Computed values

According to PBEsol, tetragonal hafnium titanium oxide HfTiO₄ [P4/mmm, #123] (using the HfZrO₄ cell parameters) (remark: without LO-TO splitting) has a highest zone-center phonon of 633 cm⁻¹.
At the PET-OMAD-S (machine-learned potential) level, orthorhombic GaBAsSb [Immm, #71] (remark: without LO-TO splitting) shows a highest zone-center phonon of 281 cm⁻¹.
At the SevenNet-l3i5 (machine-learned potential) level, hexagonal Sc₂Ni₂N₃Cl₃ [P6̄m2, #187] (remark: without LO-TO splitting) shows a highest zone-center phonon of 500 cm⁻¹.
According to MACE-MPA-0 (machine-learned potential), tetragonal NiAuPb₄ intermetallic [I422, #97] (remark: without LO-TO splitting) has a highest zone-center phonon of 111 cm⁻¹.
At the PET-OMat-S (machine-learned potential) level, orthorhombic Fe₃CoPt₃Ni₅ intermetallic [Pmm2, #25] (remark: without LO-TO splitting) shows a highest zone-center phonon of 250 cm⁻¹.
According to PBEsol, a freestanding sheet of CuTe₂Br (using the CuTe₂Cl cell parameters) (remark: without LO-TO splitting) has a highest zone-center phonon of 190 cm⁻¹.
At the MACE-MPA-0 (machine-learned potential) level, TiNiGe half-Heusler (remark: without LO-TO splitting) shows a highest zone-center phonon of 230 cm⁻¹.
According to PBE+D3(BJ), AgBiS2 [R-3m] (remark: without LO-TO splitting) has a highest zone-center phonon of 251 cm⁻¹.
At the PET-OMat-S (machine-learned potential) level, rhombohedral Ga₂CS [R3m, #160] (+2% uniaxial deformation along [0001]) (remark: without LO-TO splitting) shows a highest zone-center phonon of 573 cm⁻¹.
According to PET-OMat-S (machine-learned potential), hexagonal WC [P-6m2] (remark: without LO-TO splitting) has a highest zone-center phonon of 613 cm⁻¹.
According to LDA, a freestanding sheet of In₂SeS (remark: without LO-TO splitting) has a highest zone-center phonon of 283 cm⁻¹.
At the PW91 level, a freestanding sheet of GeSe (biaxially strained in plane by -2%) (remark: without LO-TO splitting) shows a highest zone-center phonon of 221 cm⁻¹.
According to SevenNet-0 (machine-learned potential), TiSi3C4 [P3m1] (remark: without LO-TO splitting) has a highest zone-center phonon of 835 cm⁻¹.
According to WC, tetragonal copper indium selenide CuInSe₂ [P4̄m2, #115] (+2% isotropic strain within the (001) plane) (remark: without LO-TO splitting) has a highest zone-center phonon of 199 cm⁻¹. In experiments on unstrained CuInSe2 (I-42d), the highest zone-centre phonon is 212 cm⁻¹ (unpolarised far-infrared reflectivity).
At the MACE-MPA-0 (machine-learned potential) level, tetragonal HfSnSi₂O₈ [I4̄m2, #119] (-3.6% isotropic strain within the (001) plane) (remark: without LO-TO splitting) shows a highest zone-center phonon of 1032 cm⁻¹.
According to revPBE+D3(BJ), ZnSnPAs [Pmm2] (remark: without LO-TO splitting) has a highest zone-center phonon of 333 cm⁻¹.